{"compound": "NbTaCN", "space_group": "R3m", "system": "+2% biaxial strain in the (10-10) plane", "method": "PET-OMat-S (machine-learned potential)", "volume [Å³/atom]": 11.5}
{"compound": "Cr2WMoN4", "space_group": "Cm", "system": "+1.2% biaxial strain in the (100) plane", "method": "GGA-PBE", "volume [Å³/atom]": 9.4}
{"compound": "CuSbTe₂O₈", "space_group": "Pm", "method": "MACE-MPA-0 (machine-learned potential)", "volume [Å³/atom]": 16.9}
{"compound": "Hf₂InSc₂N₅", "space_group": "R3̄m", "system": "at 3 GPa", "method": "r²SCAN", "volume [Å³/atom]": 12.7}
{"compound": "WTa₂N₃", "space_group": "P6̄", "method": "PW91", "volume [Å³/atom]": 11.4}
{"compound": "SiGe", "space_group": "Cm", "method": "GFN1-xTB (tight binding)", "volume [Å³/atom]": 23.1}
{"compound": "zinc blende gallium(III) arsenide", "method": "r²SCAN", "volume [Å³/atom]": 22.8, "measured": "volume 22.59 Å³/atom (diffraction)"}
{"compound": "AuCuPtSn", "space_group": "F-43m", "method": "MACE-MPA-0 (machine-learned potential)", "volume [Å³/atom]": 17.1}
{"compound": "V₂MgC₄O₁₂", "space_group": "C2", "method": "PBE+U", "volume [Å³/atom]": 11.0}
{"compound": "NbLaBa₂O₆", "space_group": "C2/m", "method": "RPBE", "volume [Å³/atom]": 17.0, "measured": "volume 15.61 Å³/atom (300 K, diffraction)"}
{"compound": "fcc copper", "method": "AM05", "volume [Å³/atom]": 11.2, "measured": "volume 11.79 Å³/atom (293 K, diffraction)"}
{"compound": "Co₉NbTa₂", "space_group": "P4/mmm", "system": "+0.75% uniaxial strain along [110]", "method": "SevenNet-0 (machine-learned potential)", "volume [Å³/atom]": 12.1}
{"compound": "NbTiSi₂", "space_group": "Immm", "system": "-3.6% uniaxial strain along [010]", "method": "PET-MAD-S 1.6 (machine-learned potential)", "volume [Å³/atom]": 14.8}
{"compound": "GaPtMn", "space_group": "P6₃/mmc", "system": "-1% uniaxial strain along [1-100]", "method": "GGA-PBEsol", "volume [Å³/atom]": 14.2, "measured": "unstrained GaPtMn (P63/mmc): volume 15.08 Å³/atom (diffraction)"}
{"compound": "Al₂Au₂Th", "space_group": "P4/nmm", "method": "TPSS", "volume [Å³/atom]": 20.1}
{"compound": "Zn₃MgO₄", "space_group": "Cm", "system": "-1.2% biaxial strain in the (100) plane", "method": "r²SCAN", "volume [Å³/atom]": 11.7}
{"compound": "WCoSr₂S₆", "space_group": "Fm3̄m", "method": "PET-OMat-S (machine-learned potential)", "volume [Å³/atom]": 21.0}
{"compound": "InGaAlP3", "space_group": "Imm2", "method": "PET-MAD-S 1.6 (machine-learned potential)", "volume [Å³/atom]": 22.1}
{"compound": "rutile-type zirconium dioxide", "system": "+1.2% biaxial strain in the (001) plane", "method": "rigid-ion Morse (force field)", "volume [Å³/atom]": 13.0, "measured": "unstrained ZrO2 (P21/c): volume 11.70 Å³/atom (diffraction)"}
{"compound": "SnAuNi₂", "space_group": "P4/mmm", "method": "MACE-MPA-0 (machine-learned potential)", "volume [Å³/atom]": 14.8}
{"compound": "Mo₃WO₈", "space_group": "R3̄", "method": "GGA-PBEsol", "volume [Å³/atom]": 10.3}
{"compound": "MoSeO₄", "space_group": "P2/m", "method": "GGA-PBEsol", "volume [Å³/atom]": 11.5}
{"compound": "Ir₂PtTiSi₄", "space_group": "Pm", "system": "at 10 GPa", "method": "revPBE", "volume [Å³/atom]": 14.6}
{"compound": "tin(IV) sulfide", "space_group": "Fd3̄m", "method": "LDA", "volume [Å³/atom]": 22.3}
{"compound": "Pd₂Pt₃Fe", "space_group": "Pmmm", "method": "GGA-PBE", "volume [Å³/atom]": 15.0}
{"compound": "NiPt₂Si₆", "space_group": "Immm", "method": "SevenNet-l3i5 (machine-learned potential)", "volume [Å³/atom]": 15.3}
{"compound": "Al₂InCo₆Fe₃", "space_group": "Immm", "system": "-2.4% biaxial strain in the (001) plane", "method": "MACE-MPA-0 (machine-learned potential)", "volume [Å³/atom]": 11.8}
{"compound": "Sn₃Mg₅Na₂", "space_group": "I4/mmm", "system": "+0.75% biaxial strain in the (001) plane", "method": "MACE-MPA-0 (machine-learned potential)", "volume [Å³/atom]": 26.3}
{"compound": "Fe₂ErTbO₆", "space_group": "P1", "method": "PBE+U", "volume [Å³/atom]": 12.8}
{"compound": "Be8VZn4", "space_group": "I4/mmm", "method": "GGA-PBE", "volume [Å³/atom]": 10.2}
{"compound": "HfZr2TiO8", "space_group": "Pm", "system": "-3% biaxial strain in the (001) plane", "method": "SevenNet-l3i5+D3(BJ) (machine-learned potential)", "volume [Å³/atom]": 19.3}
{"compound": "Ni₃Co₃FePt", "space_group": "P4mm", "method": "PET-OMat-S (machine-learned potential)", "volume [Å³/atom]": 11.6}